Task: estimate the PBE+D3(BJ) result for Bi substituting for Se (next to 3 Sn) in TiSnSe4 (P-3m1) (6.25% Bi).
Answer: length of lattice vector a 3.656 Å, unit-cell parameter c 12.09 Å, ⟨dNN⟩ (dopant site, 3-fold coordination) 3.081 Å and lattice volume change on a per-atom basis 0.994 %

Q: What does PBE give for O3-NaScO2 (R-3m)?
A: The length of lattice vector a is 3.177 Å and the unit-cell parameter c is 16.41 Å.
As measured, it has a = 3.166, c = 16.27 Å (diffraction).

Q: What does HSE06@PBE give for diamond cubic Si(110) (H-terminated 15.5 Å slab)?
A: The E_vac − E_VBM is 5.00 eV.

Q: What does PBEsol give for the point defect Pb_In (next to 2 As, 1 P and 1 Sb) in In8P3As2Sb3 (Pm) (12.5% Pb doping)?
A: The calculated energy gap between occupied and unoccupied states is 0.000 eV.

Q: What does optB86b-vdW give for an isolated sheet of NiPSe2S (remark: not the ground state; doubtful: it includes the strain energy of another functional's geometry)?
A: The mixing energy relative to isostructural NiPS3 and NiPSe3 sheets is 5.773 meV/atom.

Task: estimate the r²SCAN result for ZrO2(100) (C2/m) (12.6 Å thick).
Answer: surface energy per unit area 0.98 J/m²
In experiments on ZrO2 (monoclinic, P21/c), the mean surface energy is 2.9 J/m² (surface enthalpy, hydrated surface, averaged over facets, calorimetry on nanoparticles).

Q: What does LDA give for the neutral point defect Ti_Ga in YTi2Ga4 (I4/mmm) (pure-element reservoirs, 28-atom supercell)?
A: The E_f is 1.17 eV.

Task: estimate the optB88-vdW result for In substituting for W in NbWS2Te2 (P-6m2) (1 in 4).
Answer: energy of substitution 2.75 eV